{"formula": "SnGeSTe", "sg": "R3m", "case": "(11-20) slab, 6.2 Å thick", "xc": "DFT (PBE)", "E_vac − E_CBM [eV]": 4.05}
{"formula": "barium silver oxide BaAgO2", "case": "(001) slab, thickness: approx. 9 Å, indexing: ordered cell", "xc": "DFT (PBE)", "E_vac − E_CBM [eV]": 3.32}
{"formula": "BiSbGa2Te6", "sg": "Pm", "case": "two-dimensional (2D) nanosheet, N = 2 layers", "xc": "r2SCAN meta-GGA", "remark": "doubtful", "E_vac − E_CBM [eV]": 4.48}
{"formula": "ordered WS0.5Se1.5", "sg": "Pmn21", "case": "two-dimensional (2D) nanosheet, N = 3 layers", "xc": "DFT (PBE)", "remark": "doubtful", "E_vac − E_CBM [eV]": 4.36}
{"formula": "Bi5SbTe9", "case": "neutral Te vacancy (V_Te) (site 5 of 9) in a sheet, cell size N_atoms = 30", "xc": "rev-vdW-DF2", "E_vac − E_CBM [eV]": 4.48}
{"formula": "Al2NP", "sg": "R3m", "case": "(11-20) slab, 5.2 Å thick", "xc": "DFT (PBEsol)", "E_vac − E_CBM [eV]": 4.44}
{"formula": "3R-WS2", "sg": "R3m", "case": "sheet, 5 layers", "xc": "HSE06@PBE", "remark": "doubtful", "E_vac − E_CBM [eV]": 3.90}
{"formula": "ordered ZnS0.5Se0.5", "sg": "P3m1", "case": "(11-20) slab, 5.8 Å thick", "xc": "PBE+D4", "E_vac − E_CBM [eV]": 3.46}
{"formula": "HfSSe", "case": "sheet", "xc": "PW91", "E_vac − E_CBM [eV]": 5.02}
{"formula": "ordered Mg0.5Zn0.5O", "sg": "Cm", "case": "(010) slab, 5.0 Å thick", "xc": "HSE06@PBE", "E_vac − E_CBM [eV]": 3.28}
{"formula": "BiSbTe3", "sg": "P2/m", "case": "two-dimensional (2D) nanosheet, N = 2 layers", "xc": "PBE+D3(BJ)", "E_vac − E_CBM [eV]": 4.35}
{"formula": "CsSbO2", "sg": "C2/c", "case": "(001) slab, 4.7 Å thick", "xc": "DFT (PBEsol)", "E_vac − E_CBM [eV]": 1.94}
{"formula": "ordered Sn0.25Si0.25Ge0.5", "sg": "I-42d", "case": "(110) slab, H-terminated 8.3 Å slab", "xc": "HSE06@PBE", "E_vac − E_CBM [eV]": 3.31}
{"formula": "InGaAsSb", "sg": "R3m", "case": "(11-20) slab, 6.6 Å thick", "xc": "DFT-LDA", "E_vac − E_CBM [eV]": 4.70}
{"formula": "2H-GaSb", "case": "(10-10) slab, 7.5 Å thick", "measured": "GaSb (zinc blende, F-43m): electron affinity = 4.06 eV", "xc": "PBE+D3(BJ)", "E_vac − E_CBM [eV]": 3.81}
{"formula": "B1 CsI", "case": "(001) slab, 3.8 Å thick", "measured": "CsI (Pm-3m): electron affinity = 0.1 eV", "xc": "DFT (PBE)", "E_vac − E_CBM [eV]": 1.52}
{"formula": "scandium aluminum oxide ScAlO3", "sg": "R3c", "case": "(11-20) slab, 7.7 Å thick", "xc": "DFT (PBE)", "E_vac − E_CBM [eV]": 2.88}
{"formula": "B1 LiCl", "case": "(001) slab, 7.7 Å thick", "xc": "HSE06@PBE", "E_vac − E_CBM [eV]": 0.97}
{"formula": "α-GeSe", "sg": "Pnma", "case": "two-dimensional (2D) nanosheet, thickness 1 layer", "measured": "GeSe (Pnma): electron affinity = 4.27 eV (ionisation energy less the band gap)", "xc": "rev-vdW-DF2", "E_vac − E_CBM [eV]": 3.54}
{"formula": "tin oxide SnO", "sg": "Pmn21", "case": "two-dimensional (2D) nanosheet, N = 2 layers", "measured": "SnO (P4/nmm): electron affinity = 3.8 eV (printed film about 4 nm thick, UPS)", "xc": "HSEsol", "E_vac − E_CBM [eV]": 2.96}
{"formula": "ordered AlP0.5As0.5", "sg": "R3m", "case": "(11-20) slab, 5.9 Å thick", "xc": "rev-vdW-DF2", "E_vac − E_CBM [eV]": 5.30}
{"formula": "Zn4Se2TeS", "sg": "I-42m", "case": "(100) surface, 14.2 Å film", "xc": "DFT-LDA", "E_vac − E_CBM [eV]": 4.29}
{"formula": "ordered Mg0.8Cd0.2S", "sg": "R3m", "case": "(11-20) slab, 8.1 Å thick", "xc": "revTPSS", "E_vac − E_CBM [eV]": 3.39}
{"formula": "BaCaF4", "sg": "R-3m", "case": "(11-20) surface, 8.3 Å film", "xc": "PW91", "E_vac − E_CBM [eV]": 1.01}